{"compound": "FeSi-type OsSi", "space_group": "P213", "system": "Co substituting for Os, 12.5% Co", "method": "PBE", "unit-cell edge length a [angstrom]": 4.754, "average distance from the dopant site to its 4 nearest neighbors [angstrom]": 2.374, "change in cell volume per atom [%]": -2.417}
{"compound": "1T-TiSe2", "space_group": "P-3m1", "system": "neutral Cu_i center, 27-atom supercell, elemental reference states", "method": "PBE+D3(BJ)", "energy of formation [eV]": 0.1}
{"compound": "tetragonal ordered In0.75Ga0.25Te", "space_group": "I-42m", "system": "(100) surface plane, slab thickness = 12.4 Å", "method": "PBEsol", "remark": "doubtful: the gap is so narrow that the bands may be crossed or inverted", "computed direct gap Eg,dir [eV]": 0.121}
{"compound": "Cu2ScAlO4", "space_group": "P2/m", "system": "neutral Cu-on-Al antisite, 32-atom cell, from the pure elements", "method": "PET-OMat-S (machine-learned potential)", "energy of formation [eV]": 5.9}
{"compound": "InGaNAs", "system": "(11-20) film, about 7 Å thick (on the ordered crystal's own axes), with Sb for the outermost As", "method": "PBEsol", "avg. NN distance rNN [angstrom]": 2.168, "vertical distance between the top and bottom atoms [angstrom]": 7.354, "separation between a replacement atom and the closest atom in the rest of the thin film [angstrom]": 2.745}
{"compound": "In2Al2AsSb3", "space_group": "Pmm2", "system": "Ti substituting for In (next to 4 Sb), 25% Ti", "method": "r2SCAN", "unit-cell edge length a [angstrom]": 4.337, "length of lattice vector b [angstrom]": 4.370, "length of lattice vector c [angstrom]": 12.72, "average distance from the dopant site to its 4 nearest neighbors [angstrom]": 2.734, "change in cell volume per atom [%]": -1.042}
{"compound": "Mg4S3Te", "space_group": "Pm", "method": "PBE+D3", "formation enthalpy [eV per atom]": -1.3}
{"compound": "tetragonal CaWO4", "space_group": "I4_1/amd", "experiment": "CaWO4 (I41/a): volume 13.02 Å³/atom (298 K, diffraction)", "method": "PBE", "atomic volume [Å³/atom]": 16}
{"compound": "KAuF4", "space_group": "I4/mcm", "system": "neutral F vacancy, 24-atom cell", "method": "r2SCAN+rVV10", "total magnetization of the cell [μB]": 1, "highest spin moment of any atom [μB]": 0.542}
{"compound": "Cs2CdClF3", "space_group": "Immm", "method": "SevenNet-l3i5 (machine-learned potential)", "max. Γ phonon freq. (computed cell) [cm^-1]": 289.6}
{"compound": "trigonal Ge2SbAsTe5", "space_group": "P3m1", "system": "Si_Ge center (site 2 of 2), 1/8 substitution", "method": "rev-vdW-DF2", "unit-cell edge length a [angstrom]": 4.200, "length of lattice vector c [angstrom]": 16.90, "average distance from the dopant site to its 6 nearest neighbors [angstrom]": 2.928, "change in cell volume per atom [%]": -0.375}
{"compound": "rhombohedral ordered In0.5Al0.5Bi", "space_group": "R-3m", "system": "(11-20) surface plane, slab thickness = 4.3 Å", "method": "rev-vdW-DF2", "remark": "doubtful: it includes the strain energy of another functional's geometry", "surface formation energy [J m-2]": 0.4}
{"compound": "wurtzite ZnS", "system": "(11-20) surface plane, slab thickness = 9.5 Å", "method": "PBEsol", "surface formation energy [J m-2]": 0.5}
{"compound": "monoclinic Y2Ge2O7", "space_group": "C2/m", "method": "PBEsol", "unit-cell edge length a [angstrom]": 6.963, "length of lattice vector b [angstrom]": 9.117, "length of lattice vector c [angstrom]": 4.958}
{"compound": "tetragonal HfC", "space_group": "I4/mmm", "system": "(001) biaxial strain, ε∥ = +0.5%", "method": "PBEsol", "unit-cell edge length a [angstrom]": 3.272, "length of lattice vector c [angstrom]": 4.612}
{"compound": "trigonal ordered In0.5Ga0.5S", "space_group": "P-3m1", "system": "two-dimensional crystal, N = 2 layers", "method": "r2SCAN+D4", "computed E_gap [eV]": 2.0}
{"compound": "monoclinic Ga2AlAs2Sb", "space_group": "Cm", "system": "(010) surface plane, slab thickness = 4.2 Å", "method": "HSE06", "computed direct gap Eg,dir [eV]": 2.282}
{"compound": "monoclinic RbAuBr3", "space_group": "C2/m", "system": "(010) surface plane, slab thickness = 14.9 Å", "method": "PBE", "conduction band minimum below the vacuum level [eV]": 5.5}
{"compound": "PbFCl-type BaFI", "system": "(100) surface plane, slab thickness = 13.8 Å", "method": "HSE06@PBE", "conduction band minimum below the vacuum level [eV]": 1.2}
{"compound": "CoNi2Si6", "space_group": "P-3m1", "system": "(10-10) surface, 9.8 Å film", "method": "PBEsol", "electronic density of states near the Fermi level (within about 0.2 eV) [states/eV per atom]": 0.326}
{"compound": "cubic ordered Cs0.5K0.5MgF3", "space_group": "Fm-3m", "method": "PET-MAD-S 1.6 (machine-learned potential)", "formation enthalpy [eV per atom]": -3.5}
{"compound": "tetragonal WRuN", "space_group": "P4/nmm", "method": "r2SCAN", "formation enthalpy [eV per atom]": -0.1}
{"compound": "rhombohedral Li4PdCdIn2", "space_group": "R3m", "system": "Mg_Cd center, 1/4 substitution", "method": "PET-MAD-S 1.6 (machine-learned potential)", "substitutional energy [eV]": 0.3}
{"compound": "ordered W0.5Mo0.5Te2", "system": "P_Te center (site 2 of 4) in a sheet, 4.17% P-doped", "method": "optB88-vdW", "remark": "doubtful", "work function [eV]": 4.6}